At the PBEsol level, Zn2TiO4 (I4/mmm) shows a theoretical energy gap of 0.43 eV. In the lab, Zn2TiO4 (cubic inverse spinel, Fd-3m) shows an optical gap of 3.44 eV (direct Tauc plot, phase assigned within multiphase powder, diffuse reflectance Tauc plot).

According to TM, NiO (No. 166) (uniaxially strained by +1.5% along [1-100]) has a theoretical energy gap of 1.55 eV. In experiments on unstrained NiO (R-3m), the band gap is 4.0 eV (powder, O K-edge x-ray emission and absorption).

At the DD-RSH-CAM level, CuC$_{4}$N$_{6}$ (No. 136) shows a theoretical energy gap of 7.25 eV.

According to HSE06, Ba$_{2}$MnZnO$_{2}$SeS (No. 156) (remark: doubtful: two programs disagree under PBEsol) has a theoretical energy gap of 1.99 eV.

At the vdW-DF3-opt2 level, YZrGe (No. 139) shows a theoretical energy gap of 0.00 eV.

At the HISS level, Zr$_{2}$Nb$_{2}$Si$_{3}$ (No. 12) shows a theoretical energy gap of 0.00 eV.

At the LDA level, Cs$_{3}$O$_{4}$F (No. 139) (under an applied pressure of 4 GPa) shows a theoretical energy gap of 0.00 eV.

According to LDA, a free-standing 2D crystal of GeSeTe (using the PtSeTe cell parameters) (remark: doubtful: a control may not isolate what it is meant to, or may not be quite as described) has a theoretical energy gap of 0.00 eV.

According to PBEsol+DMFT, Fe$_{4}$Co$_{2}$SiGe (No. 115) (sheared by +4.5% between the [001] and [100] axes) has a theoretical energy gap of 0.00 eV.

At the r²SCAN level, YAgTe$_{2}$ (No. 164) shows a theoretical energy gap of 0.90 eV.

At the HISS level, Ni$_{3}$N (No. 182) ((10-10) biaxial strain, ε = +1%) shows a theoretical energy gap of 0.00 eV.

According to r²SCAN, In$_{2}$C$_{3}$N$_{6}$ (No. 12) has a theoretical energy gap of 1.38 eV.

At the HSE06+D3 level, C$_{7}$H$_{8}$O$_{2}$Te (No. 2) (uniaxially strained by -1.5% along [010]) shows a theoretical energy gap of 2.97 eV.

According to TPSS, 8H-ZnS (P63mc) (started as P63mc) has a theoretical energy gap of 2.29 eV. In the lab, it shows a band gap of 3.83 eV (8H).

At the r²SCAN level, In$_{2}$Al$_{4}$P$_{3}$Sb$_{3}$ (No. 115) shows a theoretical energy gap of 0.78 eV.

At the r²SCAN level, Ti$_{5}$NbFe$_{6}$ (No. 71) shows a theoretical energy gap of 0.00 eV.